{"compound": "ZrGeO4 (zirconium germanate)", "space_group": "Cmmm", "method": "PBE", "volume [Å3/atom]": 11.5, "measured": "ZrGeO4 (I41/a): volume = 10.41 Å³/atom (diffraction)"}
{"compound": "AgBiCl4", "space_group": "C2/m", "method": "optB88-vdW", "average electron effective mass [mₑ]": 0.76}
{"compound": "Ga2S3 (gallium(III) sulfide)", "space_group": "R-3c", "system": "+2.4% biaxial strain in the (0001) plane", "method": "PBE", "remark": "without LO-TO splitting", "highest optical phonon frequency at Γ [cm-1]": 328, "measured": "unstrained Ga2S3 (Cc): highest zone-centre phonon = 411 cm⁻¹ (powder, infrared spectroscopy)"}
{"compound": "Ba2SnRuO6", "space_group": "Fm-3m", "method": "r2SCAN", "volume [Å3/atom]": 13.6}
{"compound": "Co2NiCu", "space_group": "Pmm2", "system": "-1.2% biaxial strain in the (001) plane", "method": "MACE-MPA-0 (machine-learned potential)", "E(ε) − E(0) [meV per atom]": 3.221, "average in-plane stress (tensile positive) [GPa]": -3.957}
{"compound": "Cd2STe", "space_group": "P3m1", "system": "+4.5% biaxial strain in the (0001) plane, other dimensions held", "method": "Stillinger-Weber (force field)", "lowest zone-centre optic mode frequency (negative when imaginary) [cm-1]": 69.76}
{"compound": "AlC", "space_group": "P63/mmc", "method": "vdW-DF2", "theoretical electronic band gap [eV]": 0.00}
{"compound": "TaW2Mo", "space_group": "P2/m", "method": "EAM (force field)", "bulk modulus K [GPa]": 265}
{"compound": "moganite (silica)", "space_group": "C2/c", "method": "PBEsol", "ΔEf [eV atom⁻¹]": -2.77, "measured": "SiO2 (phase not stated): formation enthalpy = -910.9 kJ/mol (298.15 K, solid)"}
{"compound": "TiNbSi4", "space_group": "Amm2", "system": "+3% uniaxial strain along [001], other dimensions held", "method": "PBEsol", "mean nearest-neighbour distance [angstrom]": 2.510, "shortest center-to-vertex distance in the Ti coordination polyhedron [angstrom]": 2.579, "maximum distance from Ti to its first-shell neighbors [angstrom]": 2.834}
{"compound": "ScAlO3 (scandium aluminate)", "space_group": "R3c", "method": "PBEsol", "bulk modulus K [GPa]": 190, "measured": "ScAlO3 (orthorhombic perovskite, Pnma): bulk modulus = 232 GPa (298 K)"}
{"compound": "LuHg", "space_group": "Pm-3m", "system": "on the lattice of LaHg", "method": "PBEsol", "mean nearest-neighbour distance [angstrom]": 3.327, "average of the 8 shortest interatomic distances from the Lu site [angstrom]": 3.327}
{"compound": "MnCo7", "space_group": "P4/mmm", "system": "+3% biaxial strain in the (001) plane", "method": "r2SCAN+rVV10", "electronic DOS in a window of about ±0.2 eV centered on the Fermi energy [states/eV per atom]": 0.890, "spin polarisation of the electronic states near the Fermi level [%]": -68.96, "largest local magnetic moment (spin contribution) [μB]": 3.280}
{"compound": "ScAlN2", "space_group": "R-3m", "system": "R-3m order with 12% unlike pairs", "method": "r2SCAN", "theoretical density [g/cm^3]": 4.213, "mean nearest-neighbour distance [angstrom]": 2.135, "a-axis lattice constant [angstrom]": 3.028, "unit-cell parameter c [angstrom]": 59.52}
{"compound": "SrTiO3 (strontium titanate)", "space_group": "Amm2", "method": "RPBE", "remark": "doubtful: it includes the strain energy of another functional's geometry", "relative energy E_rel (reference: Pm-3m structure) [meV per atom]": -3.71}
{"compound": "hexagonal zinc telluride", "space_group": "P63mc", "method": "LDA", "bulk modulus K [GPa]": 55, "measured": "ZnTe (cubic ZnS type, F-43m): bulk modulus = 51 GPa (mean cation polyhedral modulus, equals crystal's by symmetry)"}